Computed values

When a (11-20) slab of ordered AlP0.75Sb0.25 (R3m, #160) (4.0 Å film) is calculated with DFT (PBEsol), the E_vac − E_CBM is 3.82 eV.

When CdTeMoO6 (P-42_1m, #113) is calculated with PET-MAD-S 1.6+D3(BJ) (machine-learned potential), the cell volume per atom is 13.8 Å³ per atom. Experiment gives CdTeMoO6 (P-421m) a volume of 14.05 Å³/atom (diffraction).

When indium(III) antimonide is calculated with WC, the cell volume per atom is 35.2 Å³ per atom. When it is measured, the volume is 34.12 Å³/atom (diffraction).

When a (10-10) slab of titanium indium nitride Ti2InN3 (P-3m1, #164) (10.6 Å film) is calculated with DFT (PBE), the theoretical E_g is 0.00 eV.

When the (11-20) surface of ferroelectric LiNbO3 (R3c) (10.1 Å film) is calculated with DFT-LDA, the VBM depth below vacuum is 7.29 eV.

We ran PBE+D3 on Be2SeS (P-4m2) (remark: doubtful: it includes the strain energy of another functional's geometry) and found that its ΔH_mix relative to BeSe (F-43m) and BeS (F-43m) is -55.00 meV atom⁻¹.

When a sheet of TaSeS (R3m) (1 layer) is calculated with PBE+D3(BJ), the mean distance to the closest neighbouring atom is 2.514 angstrom, the thickness between the outermost atoms is 3.244 angstrom and the unit-cell edge length a is 3.375 angstrom.

When a (0 0 1) slab of osmium(IV) oxide (P4_2/mnm, #136) (8.0 Å film) is calculated with PW91, the γ_surf is 2.12 J/m².

We ran DFT-LDA on a neutral Ga vacancy (site 1 of 5) in gallium aluminum arsenide Ga5AlAs6 (P3m1, #156) (48-atom cell, from the pure elements) (remark: doubtful: it includes the strain energy of another functional's geometry) and found that its ΔE_f is 3.39 eV.

When CuBa2O2Te (P4/mmm, #123) is calculated with DFT (PBE), the DOS within ~0.4 eV of E_F is 0.298 states/eV per atom.

We ran DFT (PBE) on a neutral Ga vacancy in a sheet of ordered In0.5Ga0.5S (36-atom cell) and found that its thickness between the outermost atoms is 5.057 angstrom, its mean outward displacement of first-shell atoms from the defect site is -0.557 angstrom and its maximum atomic displacement in the host lattice is 1.319 angstrom.

We ran HSE06@PBE on B2NP (R3m, #160) and found that its theoretical E_g is 1.15 eV.

When the magnesium tin oxide MgSn2O3 (P2_1/m, #11) is calculated with DFT (PBE), the unit-cell edge length a is 6.467 angstrom, the cell length b is 3.981 angstrom and the cell parameter along the c axis is 8.884 angstrom.

We ran vdW-DF-cx on HfWN2 (P-6m2) and found that its DOS within ~0.2 eV of E_F is 0.181 states/eV per atom and its average band velocity magnitude at E_F is 2.784 10⁵ m/s.

When PdNiAuAg intermetallic (Cm, #8) is calculated with DFT (PBE) (remark: doubtful), the DOS within ~0.4 eV of E_F is 0.922 states/eV per atom and the spin polarization near E_F is -43.29 %.

We ran HSE06 hybrid DFT on a (0 0 1) slab of rock-salt scandium mononitride (18.0 Å film) and found that its E_vac − E_CBM is 3.12 eV.